HSE12s gives LaHI₂ in P6₃/mmc a calculated band gap of 3.96 eV. PET-OMat-S (machine-learned potential) gives LaIrSi in P2₁3 (at a pressure of 2 GPa) a volume of 21.9 Å³ per atom. Measurements on LaIrSi (P213) at ambient pressure find a volume of 21.47 Å³/atom (diffraction). r²SCAN+D3(BJ) predicts that Sb₂S₂Se in R-3m (remark: doubtful) has a hole mass (harmonic mean over directions) of 0.804 m_e. r2SCAN meta-GGA gives NiVO₄ in C2/m a magnetic moment of 0.17 μB per atom.